Relaxed structures from a DFT study of interstitial K in GaP (F-43m)

They can include metastable forms and reference structures, such as a clean host or a free molecule. Learned potentials proposed many of the starting structures, and made any amorphous part.

A periodic cell (Ga27KP27, charge +1), relaxed in r2SCAN with forces of up to 0.14 eV/Å left:
55
Lattice="-8.178 0 8.178 0 8.178 8.178 -8.178 8.178 0" pbc="T T T"
Ga -5.489 5.463 0.034
Ga -2.732 0.019 2.716
Ga -0.038 2.704 2.716
Ga -2.744 5.449 2.732
Ga -8.175 5.462 2.72
Ga -5.489 8.152 2.719
P -4.109 4.09 4.094
P -6.835 6.808 4.1
P -9.567 9.542 4.092
Ga -8.203 8.181 5.42
Ga -5.491 0.029 5.473
Ga -8.18 2.712 5.469
Ga -2.745 2.732 5.452
Ga -5.469 5.453 5.458
Ga -0.044 5.468 5.475
Ga -2.735 8.159 5.47
Ga -10.793 5.6 5.597
Ga -5.613 10.776 5.588
P -6.834 4.088 6.817
P -4.112 6.814 6.821
P -12.285 9.547 6.812
P -9.567 12.267 6.817
P -9.491 6.889 6.898
P -6.909 9.476 6.884
Ga -5.488 2.708 8.157
Ga -8.208 5.404 8.181
Ga -2.734 5.465 8.162
Ga -10.972 8.18 8.184
Ga -5.444 8.185 8.18
Ga -0.019 8.173 8.181
Ga -8.207 10.938 8.184
Ga -2.736 10.888 8.2
P -6.923 6.889 9.466
P -15.012 9.532 9.542
P -9.506 9.474 9.479
P -4.11 9.539 9.549
P -12.295 12.265 9.458
P -9.558 14.989 9.546
P -9.565 4.079 9.551
P -12.287 6.807 9.553
P -6.835 12.26 9.551
Ga -5.62 5.602 10.768
Ga -10.798 10.777 10.773
Ga -8.21 8.184 10.945
Ga -5.468 10.906 10.909
P -9.566 6.81 12.273
P -12.292 9.457 12.272
P -6.835 9.544 12.267
P -15.105 12.265 12.272
K -12.294 12.279 12.27
P -9.481 12.265 12.275
P -12.293 15.084 12.274
P -9.559 9.536 15
P -15.009 14.99 15.001
P -12.291 12.265 15.083

A periodic cell (Ga27KP27, charge -1), relaxed in r2SCAN with forces of up to 0.14 eV/Å left:
55
Lattice="-8.178 0 8.178 0 8.178 8.178 -8.178 8.178 0" pbc="T T T"
Ga -2.726 2.715 0.017
Ga -2.714 0.01 2.721
Ga -0.017 2.717 2.722
Ga -2.728 5.448 2.728
Ga -8.151 5.458 2.692
Ga -5.461 8.164 2.724
P -4.091 4.082 4.092
P -6.801 6.811 4.073
P -9.539 9.546 4.092
Ga -8.17 8.156 5.409
Ga -5.462 0.011 5.463
Ga -8.165 2.718 5.454
Ga -5.452 5.448 5.451
Ga -0.02 5.455 5.477
Ga -2.722 8.166 5.458
Ga -10.897 10.897 5.461
Ga -10.741 5.547 5.61
Ga -5.601 10.767 5.61
P -6.813 4.095 6.812
P -4.077 6.81 6.81
P -12.269 9.545 6.821
P -9.531 12.262 6.824
P -9.471 6.906 6.89
P -6.876 9.457 6.878
Ga -5.458 2.72 8.164
Ga -8.187 5.415 8.175
Ga -10.947 8.161 8.194
Ga -5.414 8.153 8.173
Ga -8.18 10.897 8.178
Ga -10.873 13.632 8.159
Ga -5.487 13.631 8.207
P -9.546 4.094 9.544
P -6.885 6.886 9.474
P -9.479 9.469 9.483
P -4.094 9.537 9.545
P -14.991 9.552 9.541
P -12.252 12.281 9.453
P -6.821 12.254 9.534
P -9.536 15.009 9.538
P -12.286 6.812 9.556
Ga -5.595 5.556 10.761
Ga -10.739 10.785 10.765
Ga -8.19 8.159 10.945
Ga -5.459 10.892 10.899
P -9.429 12.295 12.244
P -9.551 6.814 12.28
P -12.28 9.486 12.274
P -6.815 9.541 12.266
P -15.077 12.279 12.281
K -12.256 12.266 12.282
P -12.264 15.073 12.276
P -9.544 9.56 14.99
P -14.995 15.005 14.998
P -12.3 12.278 15.102
Ga -8.183 8.185 16.352

A periodic cell (Ga27KP27, charge -1, atomic moments summing to 0.8 μB), relaxed in r2SCAN:
55
Lattice="-8.178 0 8.178 0 8.178 8.178 -8.178 8.178 0" pbc="T T T"
Ga -2.729 2.727 0.015
Ga -2.712 0.017 2.718
Ga -0.011 2.725 2.729
Ga -2.729 5.445 2.729
Ga -5.455 8.17 2.725
P -4.089 4.078 4.092
P -6.802 6.801 4.072
P -9.537 9.543 4.087
Ga -8.167 2.726 5.449
Ga -8.173 8.162 5.406
Ga -5.464 0.016 5.469
Ga -5.452 5.448 5.453
Ga -2.722 8.167 5.454
Ga -10.902 10.889 5.46
Ga -8.205 13.622 5.486
Ga -10.744 5.576 5.606
Ga -5.61 10.782 5.609
P -6.82 4.088 6.818
P -4.069 6.804 6.803
P -12.271 9.538 6.825
P -9.54 12.245 6.828
P -9.456 6.916 6.898
P -6.877 9.442 6.878
Ga -5.451 2.729 8.166
Ga -8.179 5.423 8.185
Ga -10.946 8.162 8.192
Ga -5.402 8.159 8.176
Ga -8.177 10.887 8.179
Ga -10.879 13.626 8.155
Ga -5.48 13.62 8.205
P -12.239 12.275 9.449
P -9.54 4.085 9.541
P -6.901 6.92 9.465
P -9.476 9.445 9.487
P -4.083 9.539 9.539
P -14.991 9.553 9.541
P -6.816 12.244 9.534
P -9.538 14.995 9.539
P -12.287 6.8 9.554
Ga -10.749 10.788 10.749
Ga -5.607 5.593 10.769
Ga -5.454 10.889 10.9
Ga -8.151 13.626 10.871
Ga -8.182 8.16 10.961
P -9.441 12.276 12.232
P -9.554 6.799 12.286
P -12.264 9.496 12.267
P -6.814 9.542 12.275
P -15.094 12.275 12.296
K -12.268 12.292 12.271
P -12.261 15.104 12.274
P -9.544 9.557 14.992
P -14.995 14.99 14.998
P -12.306 12.265 15.088
Ga -8.181 8.182 16.353

A periodic cell (Ga27KP27, atomic moments summing to 0.4 μB), relaxed in r2SCAN with forces of up to 0.12 eV/Å left:
55
Lattice="-8.178 0 8.178 0 8.178 8.178 -8.178 8.178 0" pbc="T T T"
Ga -0.034 2.712 2.721
Ga -2.743 5.45 2.732
Ga -5.482 8.158 2.727
P -4.109 4.088 4.093
P -6.831 6.812 4.092
P -9.563 9.544 4.091
Ga -8.201 8.171 5.42
Ga -5.486 0.024 5.468
Ga -2.742 2.727 5.456
Ga -5.47 5.453 5.458
Ga -0.044 5.463 5.483
Ga -2.74 8.163 5.464
Ga -10.788 5.575 5.597
Ga -5.623 10.769 5.603
P -6.835 4.091 6.818
P -4.104 6.814 6.817
P -12.285 9.546 6.817
P -9.562 12.265 6.822
P -9.499 6.892 6.892
P -6.912 9.473 6.888
Ga -5.481 2.715 8.163
Ga -8.21 5.412 8.179
Ga -2.726 5.461 8.162
Ga -10.971 8.172 8.191
Ga -5.445 8.17 8.173
Ga -0.02 8.182 8.179
Ga -8.205 10.924 8.184
Ga -2.742 10.893 8.196
Ga -5.499 13.639 8.213
P -9.565 4.083 9.549
P -6.918 6.89 9.471
P -15.01 9.541 9.545
P -9.5 9.474 9.476
P -4.112 9.538 9.542
P -12.281 12.274 9.454
P -6.84 12.26 9.548
P -9.557 15.001 9.543
P -12.295 6.809 9.558
Ga -5.623 5.573 10.761
Ga -10.784 10.771 10.768
Ga -8.215 8.173 10.944
Ga -2.736 8.194 10.896
Ga -5.472 10.9 10.904
Ga -8.177 13.64 10.889
P -9.568 6.813 12.281
P -12.294 9.475 12.275
P -6.837 9.543 12.265
P -15.109 12.276 12.283
K -12.293 12.265 12.273
P -9.47 12.278 12.261
P -12.294 15.077 12.271
Ga -8.182 10.895 13.639
P -9.562 9.548 14.995
P -15.011 15.001 15.001
P -12.306 12.277 15.093

A periodic cell (Ga27KP27, atomic moments summing to 0.6 μB), relaxed in r2SCAN with forces of up to 0.19 eV/Å left:
55
Lattice="-8.178 0 8.178 0 8.178 8.178 -8.178 8.178 0" pbc="T T T"
Ga -0.067 2.712 2.715
Ga -2.799 5.445 2.701
Ga -8.169 5.462 2.737
P -4.143 4.09 4.09
P -6.81 6.853 4.1
P -9.592 9.526 4.085
Ga -0.123 5.303 5.321
Ga -2.799 2.695 5.436
Ga -8.164 2.731 5.465
Ga -10.918 5.465 5.465
Ga -5.474 5.474 5.471
Ga -8.209 8.192 5.458
Ga -2.728 8.212 5.497
Ga -5.493 10.925 5.474
P -6.803 4.095 6.848
P -9.563 6.82 6.837
P -4.123 6.837 6.849
P -12.343 9.523 6.817
P -6.853 9.548 6.826
P -9.627 12.239 6.815
Ga -0.856 7.236 7.246
Ga -8.2 5.447 8.194
Ga -10.945 8.19 8.184
Ga -5.506 8.18 8.195
Ga -8.239 10.899 8.167
Ga -2.754 10.885 8.185
Ga -13.497 11.057 8.217
Ga -5.498 13.598 8.151
Ga -10.916 13.658 8.226
K -15.218 8.566 8.552
P -9.586 4.086 9.54
P -12.341 6.831 9.532
P -4.128 9.537 9.545
P -6.861 12.259 9.525
P -6.846 6.806 9.563
P -9.587 9.547 9.554
P -12.193 12.362 9.611
P -9.518 15.018 9.574
P -14.246 10.321 10.32
Ga -5.496 5.446 10.943
Ga -8.227 8.165 10.894
Ga -2.759 8.175 10.887
Ga -5.492 10.911 10.891
Ga -10.886 10.934 10.954
Ga -13.505 8.222 11.067
P -9.612 6.812 12.239
P -6.851 9.537 12.245
P -15.059 12.222 12.25
P -9.517 12.293 12.304
P -12.273 14.992 12.259
P -12.188 9.594 12.387
Ga -5.491 8.156 13.571
P -14.994 14.774 14.75
P -9.508 9.575 15.031
P -12.274 12.259 14.999

A periodic cell (Ga27KP27, charge -1), relaxed in r2SCAN with forces of up to 0.19 eV/Å left:
55
Lattice="-8.178 0 8.178 0 8.178 8.178 -8.178 8.178 0" pbc="T T T"
P -4.055 4.1 4.034
P -6.82 6.838 4.027
P -9.54 9.577 4.048
Ga -2.736 2.727 5.434
Ga -5.456 5.451 5.37
Ga -8.178 8.201 5.401
Ga -7.33 12.745 6.327
K -1.174 6.598 6.524
P -6.827 4.095 6.734
P -4.103 6.818 6.72
P -9.555 6.841 6.752
P -6.805 9.541 6.756
P -12.288 9.551 6.762
P -9.654 12.067 6.978
Ga -5.468 2.745 8.105
Ga -8.187 5.469 8.103
Ga -10.928 8.196 8.128
Ga -5.442 8.178 8.088
Ga -13.561 5.421 8.186
Ga -16.241 8.323 8.227
Ga -8.142 10.82 8.221
Ga -11.063 13.533 8.254
P -6.816 6.841 9.445
P -9.55 4.095 9.453
P -12.259 6.827 9.494
P -9.569 9.524 9.511
P -4.089 9.552 9.468
P -6.8 12.259 9.537
P -9.558 15.014 9.517
P -14.974 9.64 9.565
P -12.381 12.259 9.568
Ga -10.902 5.481 10.805
Ga -13.635 8.174 10.819
Ga -8.204 8.177 10.798
Ga -10.907 10.916 10.824
Ga -8.189 2.813 10.896
Ga -5.523 5.499 10.878
Ga -2.731 8.218 10.864
Ga -5.435 10.904 10.884
Ga -8.182 13.641 10.857
P -9.546 6.827 12.038
P -12.34 9.618 12.133
P -6.82 9.518 12.191
P -15.009 12.323 12.212
P -9.558 12.281 12.199
P -12.276 15.017 12.204
Ga -10.968 8.263 13.308
Ga -8.174 10.909 13.535
Ga -5.445 8.203 13.583
Ga -13.658 10.941 13.551
Ga -10.908 13.654 13.564
P -9.539 9.558 14.893
P -12.242 12.27 14.916
P -14.801 15.096 15.092
Ga -10.894 10.905 16.266

A periodic cell (Ga64KP64, charge +1), relaxed in r2SCAN:
129
Lattice="-10.904 0 10.904 0 10.904 10.904 -10.904 10.904 0" pbc="T T T"
Ga -0.002 0.001 0.001
Ga -2.727 2.726 0
Ga -5.437 5.437 0.03
Ga -8.196 8.196 0.031
Ga -2.727 0 2.726
Ga -5.446 2.726 2.724
Ga -0.002 2.726 2.725
Ga -2.727 5.445 2.725
Ga -8.18 5.454 2.732
Ga -10.906 8.186 2.726
Ga -5.454 8.18 2.733
Ga -8.187 10.905 2.726
P -4.091 4.089 4.088
P -6.816 6.815 4.091
P -9.542 9.541 4.089
P -12.268 12.267 4.086
Ga -5.437 0.034 5.435
Ga -2.727 2.726 5.444
Ga -0.034 5.436 5.434
Ga -13.601 8.195 5.436
Ga -10.905 10.905 5.444
Ga -8.196 13.6 5.435
Ga -8.179 2.733 5.453
Ga -10.898 5.454 5.452
Ga -5.453 5.452 5.451
Ga -8.18 8.18 5.451
Ga -2.732 8.179 5.454
Ga -5.454 10.898 5.452
P -6.817 4.092 6.815
P -9.54 6.816 6.816
P -4.093 6.816 6.815
P -12.256 9.546 6.814
P -6.817 9.539 6.815
P -14.99 12.281 6.815
P -9.547 12.255 6.813
P -12.282 14.989 6.814
Ga -8.197 0.034 8.194
Ga -10.907 2.728 8.185
Ga -5.454 2.734 8.178
Ga -13.603 5.437 8.193
Ga -8.181 5.452 8.179
Ga -2.732 5.455 8.177
Ga -10.899 8.18 8.177
Ga -5.453 8.18 8.179
Ga -0.035 8.195 8.194
Ga -13.6 10.937 8.156
Ga -8.18 10.9 8.177
Ga -2.728 10.906 8.185
Ga -10.935 13.601 8.154
Ga -5.438 13.602 8.193
Ga -16.206 8.339 8.333
Ga -8.334 16.209 8.329
P -9.543 4.089 9.541
P -12.255 6.814 9.543
P -6.817 6.816 9.539
P -9.542 9.542 9.541
P -4.091 9.542 9.541
P -17.722 12.281 9.545
P -12.268 12.269 9.547
P -6.815 12.255 9.544
P -14.994 14.995 9.539
P -12.281 17.721 9.547
P -14.893 9.642 9.643
P -9.639 14.896 9.638
Ga -8.187 2.727 10.905
Ga -10.907 5.445 10.904
Ga -5.454 5.454 10.896
Ga -13.6 8.153 10.934
Ga -8.179 8.179 10.898
Ga -2.728 8.186 10.905
Ga -16.38 10.938 10.935
Ga -10.902 10.902 10.899
Ga -5.446 10.906 10.904
Ga -13.637 13.636 10.899
Ga -8.155 13.602 10.934
Ga -10.936 16.378 10.935
P -12.268 4.085 12.267
P -14.991 6.815 12.28
P -9.547 6.814 12.253
P -17.721 9.546 12.279
P -12.271 9.549 12.266
P -6.816 9.547 12.254
P -20.45 12.267 12.267
P -14.989 12.27 12.268
P -9.55 12.271 12.265
P -4.086 12.267 12.267
P -17.722 14.991 12.253
P -12.27 14.988 12.267
P -6.815 14.99 12.28
P -14.991 17.72 12.254
P -9.547 17.721 12.28
P -12.269 20.448 12.267
Ga -8.197 5.436 13.599
Ga -10.938 8.156 13.596
Ga -5.438 8.195 13.598
Ga -13.636 10.902 13.634
Ga -8.158 10.939 13.596
Ga -16.382 13.603 13.6
Ga -10.902 13.637 13.634
Ga -13.602 16.379 13.6
P -9.646 9.645 14.888
P -14.899 14.897 14.898
P -17.724 17.72 14.903
P -12.282 6.815 14.987
P -14.993 9.541 14.994
P -17.721 12.255 14.989
P -12.271 12.271 14.986
P -6.816 12.281 14.988
P -20.448 14.992 14.992
P -9.541 14.993 14.993
P -12.256 17.72 14.989
P -14.995 20.445 14.992
Ga -8.337 8.339 16.2
Ga -16.209 16.209 16.203
Ga -10.939 10.94 16.377
Ga -13.602 13.603 16.381
P -12.281 9.548 17.72
P -14.991 12.255 17.719
P -9.548 12.281 17.72
P -17.722 14.907 17.719
P -12.256 14.992 17.72
P -20.537 17.72 17.716
K -17.723 17.726 17.718
P -14.908 17.721 17.72
P -17.721 20.537 17.718
P -12.268 12.267 20.448
P -14.994 14.992 20.446
P -20.448 20.446 20.445
P -17.72 17.72 20.533

A periodic cell (Ga64KP64, charge -1), relaxed in r2SCAN:
129
Lattice="-10.904 0 10.904 0 10.904 10.904 -10.904 10.904 0" pbc="T T T"
Ga -5.449 2.727 2.722
Ga -8.175 5.455 2.728
Ga -10.905 8.184 2.729
Ga -13.625 10.905 2.736
Ga -8.173 10.904 2.738
Ga -10.924 13.607 2.739
P -4.089 4.092 4.086
P -6.813 6.821 4.093
P -9.544 9.544 4.093
P -12.285 12.253 4.093
Ga -5.432 0.022 5.446
Ga -2.741 2.716 5.449
Ga -5.446 10.891 5.45
Ga -8.177 2.729 5.454
Ga -10.907 5.458 5.459
Ga -5.449 5.455 5.455
Ga -13.628 8.185 5.458
Ga -8.179 8.186 5.459
Ga -10.909 10.906 5.458
Ga -8.15 13.535 5.542
Ga -11.029 16.236 5.565
P -6.816 4.094 6.817
P -9.54 6.82 6.82
P -4.081 6.82 6.813
P -12.27 9.546 6.813
P -6.81 9.546 6.819
P -15 12.28 6.827
P -9.557 12.223 6.866
P -12.355 14.952 6.907
Ga -8.181 0.049 8.23
Ga -10.9 2.727 8.176
Ga -5.461 2.74 8.196
Ga -13.627 5.457 8.181
Ga -8.178 5.457 8.188
Ga -2.767 5.463 8.23
Ga -16.338 8.174 8.196
Ga -10.91 8.186 8.178
Ga -5.447 8.182 8.174
Ga -13.63 10.908 8.174
Ga -8.179 10.902 8.183
Ga -10.898 13.617 8.197
Ga -5.44 13.626 8.207
Ga -8.17 16.351 8.184
P -9.553 4.092 9.534
P -12.306 6.826 9.504
P -6.812 6.836 9.529
P -4.083 9.543 9.542
P -15.008 9.56 9.536
P -9.549 9.582 9.506
P -12.283 12.287 9.535
P -6.808 12.256 9.548
P -9.54 14.995 9.546
P -12.264 17.728 9.544
P -17.729 12.301 9.575
P -15.019 15.011 9.569
Ga -10.935 5.488 10.839
Ga -8.203 8.221 10.836
Ga -13.614 2.734 10.922
Ga -8.183 2.768 10.932
Ga -16.35 5.454 10.901
Ga -5.479 5.471 10.917
Ga -19.078 8.184 10.906
Ga -13.661 8.178 10.869
Ga -21.802 10.913 10.911
Ga -16.361 10.915 10.905
Ga -10.903 10.941 10.867
Ga -5.453 10.897 10.915
Ga -13.636 13.641 10.903
Ga -8.174 13.627 10.9
Ga -10.906 16.358 10.903
Ga -13.628 19.086 10.91
P -9.652 6.939 12.019
P -12.383 9.662 12.182
P -17.708 15.007 12.238
P -12.243 4.104 12.263
P -14.992 6.819 12.266
P -17.718 9.546 12.268
P -6.819 9.529 12.259
P -20.441 12.271 12.276
P -14.99 12.273 12.252
P -9.541 12.271 12.265
P -4.082 12.266 12.269
P -12.265 14.997 12.266
P -6.814 14.996 12.264
P -14.987 17.724 12.27
P -9.54 17.721 12.268
P -12.264 20.452 12.269
Ga -11.019 8.305 13.385
Ga -13.622 5.452 13.625
Ga -16.353 8.184 13.629
Ga -13.669 10.948 13.639
Ga -8.171 10.903 13.623
Ga -16.347 13.629 13.603
Ga -10.905 13.632 13.629
Ga -13.622 16.357 13.636
Ga -16.323 19.114 13.634
Ga -18.19 15.457 14.53
K -9.306 6.575 14.648
P -12.264 6.828 14.967
P -14.982 9.538 14.995
P -9.547 9.544 14.964
P -17.698 12.245 14.996
P -12.259 12.261 14.995
P -6.814 12.271 14.991
P -14.961 14.979 14.992
P -9.543 14.997 14.996
P -12.266 17.725 14.996
P -14.974 20.466 14.996
P -20.551 14.777 15.173
P -17.499 17.826 15.15
Ga -13.615 8.173 16.347
Ga -10.892 10.894 16.346
Ga -13.613 13.627 16.355
Ga -16.264 16.331 16.435
Ga -18.95 19.209 16.461
P -12.26 9.541 17.719
P -14.99 12.268 17.719
P -9.54 12.264 17.717
P -12.267 14.994 17.724
P -20.436 17.717 17.719
P -17.699 14.977 17.757
P -14.949 17.735 17.762
P -17.667 20.538 17.809
Ga -13.627 10.909 19.081
Ga -21.798 19.081 19.079
P -12.263 12.27 20.447
P -17.718 17.722 20.448
P -20.444 20.45 20.45
P -14.975 14.993 20.456

A periodic cell (Ga64KP64, atomic moments summing to 0.3 μB), relaxed in r2SCAN:
129
Lattice="-10.904 0 10.904 0 10.904 10.904 -10.904 10.904 0" pbc="T T T"
Ga -0.003 0 0.003
Ga -5.445 5.438 0.027
Ga -8.207 8.186 0.034
Ga -2.725 0 2.724
Ga -5.446 2.723 2.724
Ga -2.728 5.443 2.726
Ga -8.182 5.452 2.732
Ga -10.903 8.18 2.729
Ga -5.455 8.178 2.731
Ga -8.187 10.905 2.73
Ga -10.902 13.631 2.729
P -4.091 4.088 4.091
P -6.817 6.815 4.091
P -9.54 9.542 4.091
P -12.265 12.267 4.086
Ga -5.439 0.021 5.441
Ga -2.725 2.724 5.446
Ga -0.027 5.437 5.443
Ga -13.601 8.189 5.428
Ga -10.901 10.904 5.445
Ga -8.194 13.603 5.441
Ga -8.18 2.728 5.452
Ga -10.899 5.452 5.45
Ga -5.453 5.451 5.452
Ga -8.18 8.178 5.452
Ga -2.731 8.177 5.456
Ga -5.453 10.899 5.452
P -6.816 4.088 6.816
P -9.54 6.815 6.815
P -4.091 6.815 6.817
P -12.257 9.545 6.809
P -6.816 9.54 6.816
P -14.99 12.279 6.813
P -9.543 12.256 6.814
P -12.279 14.988 6.818
Ga -8.193 0.021 8.193
Ga -10.906 2.724 8.185
Ga -5.451 2.729 8.18
Ga -13.605 5.438 8.188
Ga -8.179 5.451 8.178
Ga -2.732 5.453 8.181
Ga -10.9 8.178 8.176
Ga -5.452 8.178 8.179
Ga -0.031 8.188 8.204
Ga -13.604 10.929 8.154
Ga -8.18 10.899 8.18
Ga -2.731 10.905 8.186
Ga -10.934 13.593 8.16
Ga -5.443 13.606 8.189
Ga -16.195 8.308 8.338
Ga -8.348 16.206 8.345
P -9.54 4.088 9.54
P -12.256 6.813 9.544
P -6.816 6.815 9.54
P -9.542 9.54 9.543
P -4.091 9.542 9.541
P -17.723 12.278 9.544
P -12.273 12.264 9.548
P -6.814 12.257 9.543
P -14.993 14.994 9.54
P -14.894 9.64 9.641
P -9.645 14.889 9.646
P -12.28 17.719 9.551
Ga -8.186 2.724 10.907
Ga -10.904 5.443 10.904
Ga -5.45 5.452 10.898
Ga -13.602 8.152 10.934
Ga -8.177 8.178 10.901
Ga -2.729 8.181 10.904
Ga -16.381 10.93 10.933
Ga -10.901 10.9 10.9
Ga -5.445 10.905 10.903
Ga -13.638 13.631 10.9
Ga -8.159 13.594 10.935
Ga -2.73 13.632 10.901
Ga -10.934 16.37 10.936
P -12.268 4.085 12.267
P -14.992 6.813 12.279
P -9.544 6.812 12.256
P -17.727 9.545 12.279
P -12.269 9.546 12.268
P -6.81 9.544 12.257
P -20.449 12.268 12.27
P -14.988 12.264 12.265
P -9.549 12.264 12.271
P -4.085 12.269 12.265
P -17.718 14.988 12.256
P -12.27 14.986 12.268
P -6.817 14.988 12.28
P -14.987 17.719 12.255
P -9.551 17.719 12.282
P -12.267 20.445 12.268
Ga -8.189 5.437 13.605
Ga -10.934 8.153 13.601
Ga -5.428 8.187 13.601
Ga -13.637 10.899 13.636
Ga -8.155 10.931 13.603
Ga -16.377 13.595 13.602
Ga -10.9 13.632 13.636
Ga -13.603 16.372 13.602
P -9.641 9.639 14.896
P -14.891 14.891 14.892
P -17.707 17.719 14.902
P -12.28 6.812 14.991
P -14.994 9.539 14.995
P -17.723 12.257 14.993
P -12.266 12.264 14.988
P -6.813 12.278 14.992
P -20.444 14.996 14.996
P -9.541 14.993 14.994
P -12.256 17.72 14.987
P -14.991 20.449 14.99
Ga -8.338 8.31 16.199
Ga -16.188 16.208 16.195
Ga -10.933 10.931 16.382
Ga -13.602 13.596 16.378
P -12.279 9.545 17.726
P -14.994 12.258 17.722
P -9.544 12.278 17.723
P -17.725 14.915 17.719
P -12.256 14.989 17.718
P -20.538 17.721 17.731
K -17.717 17.708 17.724
P -14.896 17.721 17.705
P -17.72 20.523 17.721
P -12.27 12.268 20.449
P -14.997 14.998 20.443
P -17.74 17.718 20.542
P -20.449 20.448 20.45

A periodic cell (Ga27KP27, charge +1), relaxed in HSE06:
55
Lattice="-8.178 0 8.178 0 8.178 8.178 -8.178 8.178 0" pbc="T T T"
Ga -2.736 0.018 2.718
Ga -0.038 2.711 2.72
Ga -2.75 5.451 2.732
Ga -5.486 8.16 2.721
P -4.112 4.092 4.093
P -6.833 6.808 4.092
P -9.571 9.547 4.091
Ga -8.2 8.181 5.412
Ga -5.488 0.019 5.469
Ga -2.753 2.732 5.453
Ga -5.474 5.451 5.455
Ga -0.042 5.462 5.469
Ga -2.738 8.162 5.468
Ga -10.787 5.602 5.6
Ga -5.615 10.77 5.594
P -6.832 4.082 6.813
P -4.11 6.808 6.815
P -12.293 9.547 6.813
P -9.57 12.268 6.814
P -9.48 6.895 6.904
P -6.912 9.465 6.894
Ga -5.487 2.712 8.167
Ga -8.202 5.398 8.182
Ga -2.737 5.462 8.164
Ga -10.973 8.181 8.184
Ga -5.428 8.182 8.181
Ga -0.021 8.173 8.183
Ga -8.202 10.945 8.183
Ga -2.738 10.89 8.197
Ga -5.487 13.638 8.202
P -6.925 6.899 9.459
P -15.016 9.536 9.546
P -9.491 9.466 9.473
P -12.292 12.266 9.473
P -9.563 14.989 9.546
P -9.57 4.082 9.553
P -12.292 6.808 9.551
P -4.109 9.547 9.554
P -6.833 12.267 9.553
Ga -5.621 5.604 10.762
Ga -10.792 10.77 10.769
Ga -5.472 10.909 10.912
Ga -8.183 13.639 10.898
Ga -8.203 8.182 10.955
P -9.569 6.809 12.274
P -12.29 9.471 12.273
P -6.831 9.548 12.275
P -15.087 12.266 12.271
K -12.292 12.276 12.27
P -9.494 12.265 12.274
P -12.29 15.068 12.272
Ga -8.188 10.89 13.646
P -9.562 9.535 15
P -15.015 14.988 14.998
P -12.288 12.264 15.07

A periodic cell (Ga27KP27, charge -1), relaxed in HSE06:
55
Lattice="-8.178 0 8.178 0 8.178 8.178 -8.178 8.178 0" pbc="T T T"
P -4.059 4.105 4.03
P -6.816 6.828 4.032
P -9.54 9.562 4.048
Ga -2.734 2.728 5.423
Ga -5.446 5.455 5.384
Ga -8.175 8.19 5.405
Ga -7.331 12.752 6.309
K -1.167 6.594 6.51
P -6.832 4.104 6.742
P -4.081 6.83 6.719
P -9.552 6.835 6.76
P -6.802 9.54 6.754
P -12.285 9.552 6.751
P -9.658 12.078 6.97
Ga -5.472 2.739 8.098
Ga -8.188 5.469 8.12
Ga -10.926 8.199 8.126
Ga -5.436 8.177 8.089
Ga -13.566 5.429 8.182
Ga -16.236 8.323 8.229
Ga -8.147 10.826 8.209
Ga -11.064 13.529 8.252
P -9.561 4.096 9.464
P -12.259 6.831 9.492
P -6.817 6.852 9.453
P -9.568 9.528 9.509
P -4.088 9.551 9.475
P -6.805 12.263 9.527
P -9.549 15.005 9.497
P -14.975 9.648 9.574
P -12.39 12.254 9.567
Ga -10.9 5.493 10.816
Ga -13.637 8.17 10.823
Ga -8.212 8.18 10.811
Ga -10.902 10.923 10.822
Ga -8.201 2.813 10.902
Ga -5.52 5.506 10.877
Ga -2.722 8.202 10.853
Ga -5.442 10.908 10.88
Ga -8.181 13.638 10.855
P -9.543 6.827 12.055
P -12.344 9.628 12.125
P -6.823 9.523 12.195
P -15.01 12.329 12.202
P -9.55 12.278 12.207
P -12.266 15.011 12.206
Ga -10.972 8.265 13.296
Ga -13.661 10.943 13.547
Ga -5.444 8.199 13.576
Ga -8.177 10.903 13.553
Ga -10.904 13.644 13.572
P -9.549 9.537 14.895
P -12.249 12.266 14.921
P -14.809 15.101 15.086
Ga -10.892 10.899 16.268

A periodic cell (Ga27KP27, net moment 1 μB), relaxed in HSE06 with forces of up to 0.18 eV/Å left:
55
Lattice="-8.178 0 8.178 0 8.178 8.178 -8.178 8.178 0" pbc="T T T"
Ga -0.03 2.719 2.73
Ga -8.184 5.471 2.72
Ga -2.746 5.451 2.726
Ga -5.467 8.168 2.716
P -4.11 4.093 4.09
P -6.823 6.826 4.085
P -9.568 9.549 4.093
Ga -8.187 8.183 5.415
Ga -2.736 8.164 5.449
Ga -5.484 0.021 5.463
Ga -2.747 2.735 5.459
Ga -5.473 5.461 5.453
Ga -0.036 5.46 5.48
Ga -10.789 5.579 5.604
Ga -5.621 10.767 5.611
P -6.829 4.089 6.809
P -4.099 6.821 6.806
P -12.284 9.548 6.813
P -9.569 12.277 6.823
P -9.479 6.895 6.892
P -6.917 9.483 6.903
Ga -5.48 2.717 8.166
Ga -8.192 5.407 8.18
Ga -2.738 5.464 8.166
Ga -10.961 8.174 8.184
Ga -5.428 8.179 8.167
Ga -0.022 8.19 8.179
Ga -8.196 10.947 8.181
Ga -2.742 10.897 8.192
Ga -5.495 13.643 8.195
P -9.562 4.084 9.549
P -12.291 6.811 9.546
P -6.909 6.9 9.461
P -15.013 9.547 9.55
P -9.475 9.464 9.46
P -4.11 9.55 9.548
P -12.277 12.267 9.473
P -9.562 15.004 9.542
P -6.839 12.281 9.551
Ga -5.627 5.573 10.766
Ga -10.783 10.732 10.755
Ga -8.203 8.168 10.947
Ga -2.741 8.194 10.899
Ga -5.479 10.911 10.904
P -9.564 6.806 12.277
P -12.271 9.494 12.254
P -6.833 9.548 12.265
P -15.087 12.279 12.287
K -12.291 12.25 12.268
P -9.496 12.27 12.255
P -12.289 15.054 12.27
Ga -8.189 10.897 13.635
P -9.569 9.548 14.992
P -15.017 15.009 14.999
P -12.298 12.28 15.071
